Calculated properties

Pt₂InF₈ (No. 12), +3% biaxial strain in the (010) plane by HISS → density of states within about 0.4 eV of the Fermi level 0.171 states/eV per atom
CsTiO₆Cl (No. 149) by LDA → calculated smallest direct gap 1.308 eV
Sr₃STe₂ (No. 164) by MGGAC → hole mass (harmonic mean over directions) 0.508 m_e
hexagonal Gd₂O₃, -3.6% biaxial strain in the (10-10) plane by HISS → calculated band gap 6.0 eV; vs measured: unstrained Gd2O3 (Ia-3): band gap 5.2 eV
CsCN (No. 59) by revPBE0 → calculated smallest direct gap 7.733 eV
HfVSn (No. 139) by r²SCAN → volume 19 Å³/atom
Ga₄N₂PSb (No. 8) by r²SCAN → energy of formation -0.1 eV/atom
wurtzite ZnO (P63mc) by PBEsol+U → lowest optical phonon at the zone centre (negative if imaginary) 98.42 cm⁻¹
Hg₃ZnSe₂STe (No. 8) by r²SCAN → energy of formation -0.4 eV/atom
Pd₂In (No. 160) by PBEsol → energy of formation -0.2 eV/atom; vs measured: Pd2In (Pnma): formation enthalpy -181.2 kJ/mol (powder, 320 K, liquid-tin solution calorimetry)
Ba4As2BrI (R-3m) by mBEEF → volume 41 Å³/atom
Hf₈TeSeS₂ (No. 44) by r²SCAN → energy of formation -0.9 eV/atom